C10H14MnO12 (C2/c) | r2SCAN+U+rVV10 | volume magnetization μ0M 0.17 T
RbNpCl6 (rubidium neptunium chloride) (P-31c) | r2SCAN+U | total magnetic moment per atom 0.0 μB per atom
Ti-Ni-Cu-Ga compound TiNiCuGa (F-43m) | r2SCAN | spectral position of the reflectivity minimum 620 nm | minimum reflectance of the dip 41 %
Ru-Sn compound RuSn2 (I4/mcm) | r2SCAN | atomic volume 20 Å³/atom [experimental value: volume = 19.37 Å³/atom (diffraction)]